Simulation summary

1. vacancy-ordered double perovskite cesium hexabromostannate (Fm-3m): DFT-HSE06 computed direct band gap 2.372 eV
2. K3TaNb2O9 (P4mm), +2% uniaxial strain along [110]: HSE06@PBE computed direct band gap 4.066 eV
3. MgHgS2 (P-4m2): DFT (LDA) computed direct band gap 1.016 eV
4. Ge1 N2 O1 Si1 (P21), +2% biaxial strain in the (100) plane: GW (G0W0 from PBE) computed direct band gap 5.667 eV
5. HfSe2 (hafnium diselenide) (P21/c): DFT-r2SCAN computed direct band gap 1.241 eV; vs experiment: HfSe2 (1T, P-3m1): smallest direct gap 2.02 eV (reflectivity)
6. Mg1 Pb2 S1 Se2 (Immm), +1% biaxial strain in the (010) plane: DFT-r2SCAN computed direct band gap 1.411 eV
7. Al2 Ga1 In3 Se6, isolated sheet, +1.5% uniaxial strain along a shortest lattice vector: HSE06@PBE computed direct band gap 2.369 eV
8. CrMo3O12 (Pm), on the lattice of WMo3O12: DFT-PBE (remark: doubtful) computed direct band gap 1.166 eV